Computed values

1. α-cesium chloride: r²SCAN+D3 effective isotropic shear modulus μ 11.9 GPa, aggregate Young's modulus 29.8 GPa, isotropic Poisson's ratio 0.249, C11 38.8 GPa, C12 10.2 GPa, C13 10.2 GPa [experiment: shear modulus 10.03 GPa (CsCl type, 298 K, Hill average from single-crystal constants, ultrasonic pulse), Young's modulus 25 GPa (cubic, 293 K, polycrystal average from single-crystal data), Poisson's ratio 0.27 (cubic, polycrystal, 293 K), C11 36.64 GPa (CsCl type, single crystal, 298 K, adiabatic), C12 8.9 GPa (CsCl structure, 298 K, adiabatic)]
2. Ga2EuSe4 [#70], geometry from r2SCAN plus rVV10 nonlocal correlation: CAM-B3LYP calculated lowest direct bandgap 5.02 eV
3. ferroelectric tin thiohypodiphosphate, r2SCAN-optimized structure: r²SCAN with spin-orbit coupling calculated bandgap energy 2.3 eV
4. skutterudite rhodium triantimonide: r²SCAN0 compression modulus 110 GPa [experiment: bulk modulus 95 GPa (skutterudite)]
5. FeLa4Sb2Se10 [#57]: GGA-PBEsol calculated lowest direct bandgap 0.18 eV
6. AlSc2 [#194]: LDA cell length a 4.795 Å, c 6.004 Å [experiment: a = 4.888, c = 6.166 Å (Ni2In type, powder, X-ray diffraction)]
7. lawsonite (CaAl2Si2O7(OH)2·H2O) [#63], r2SCAN-optimized structure: RPA compression modulus 128 GPa
8. orthorhombic iodine [#64]: OFR2 longitudinal elastic wave velocity 2.14 km s⁻¹, transverse sound velocity vt 1.27 km s⁻¹, characteristic Debye temperature Θ 106 K [experiment: Debye temperature 105 K (calorimetric, fit at T near theta/2)]
9. MnSiO3 (manganese metasilicate) [#14]: BEEF-vdW enthalpy of formation -2.3 eV atom⁻¹ [experiment: MnSiO3 (P-1): formation enthalpy -302 kcal/mol (298 K)]
10. wolframite-type manganese tungstate: r²SCAN+D4 mean atomic volume 11 Å^3/atom [experiment: volume 11.50 Å³/atom (diffraction)]
11. Hg2SO4 [P2/c]: optB88-vdW mean atomic volume 17 Å^3/atom [experiment: volume 16.61 Å³/atom (diffraction)]
12. benitoite (TiBaSi3O9): B3LYP calculated lowest direct bandgap 5.18 eV
13. Ga2BaSi2O8 [#15]: HSE06+D3 mean atomic volume 14 Å^3/atom [experiment: volume 14.66 Å³/atom (diffraction)]
14. In2Eu3P4 [#58]: r²SCAN cell length a 6.613 Å, cell length b 15.980 Å [experiment: a = 6.699, b = 16.097, c = 4.271 Å (90 K, diffraction, on the paper's own axes)]
15. ZrSiO4 [I41/amd]: r²SCAN compression modulus 226 GPa [experiment: bulk modulus 223.9 GPa (zircon, 298 K, adiabatic)]
16. CoSb2O6 [P42/mnm]: rVV10 cell length a 4.732 Å, c 9.575 Å [experiment: a = 4.64, c = 9.25 Å (trirutile)]